Calculations on tetragonal RuNi (P4/mmm) ([001]–[100] shear strain: +1.5%) with DFT (PBEsol) (remark: without LO-TO splitting) yield an ω<sub>max</sub>(Γ) of 246 cm^-1. Calculations on trigonal Mg<sub>2</sub>ZnO<sub>3</sub> (P-3m1) with DFT (PBE) (remark: without LO-TO splitting) yield an ω<sub>max</sub>(Γ) of 600 cm^-1. Calculations on Mn3CuZn4 (Cmmm) with PET-OMat-S (machine-learned potential) (remark: without LO-TO splitting) yield an ω<sub>max</sub>(Γ) of 246 cm^-1. Experimentally, LiCl (Fm-3m) has a highest zone-centre phonon of 201 cm⁻¹ (film, far-infrared transmission). With r2SCAN meta-GGA, we obtain for B1 lithium chloride (+2% (001) biaxial strain) (remark: without LO-TO splitting) an ω<sub>max</sub>(Γ) of 230 cm^-1. Calculations on Re3Bi2S3 (P-62m) with PET-OMAD-S (machine-learned potential) (remark: without LO-TO splitting) yield an ω<sub>max</sub>(Γ) of 403 cm^-1. With DFT-LDA, we obtain for berlinite (aluminium orthophosphate) (remark: without LO-TO splitting) an ω<sub>max</sub>(Γ) of 1207 cm^-1. With SevenNet-l3i5 (machine-learned potential), we obtain for Zn2ZrGeO6 (R3) (remark: without LO-TO splitting) an ω<sub>max</sub>(Γ) of 697 cm^-1. With SevenNet-l3i5 (machine-learned potential), we obtain for orthorhombic Ni<sub>3</sub>Zn<sub>3</sub>GaSb (Amm2) (remark: without LO-TO splitting) an ω<sub>max</sub>(Γ) of 240 cm^-1.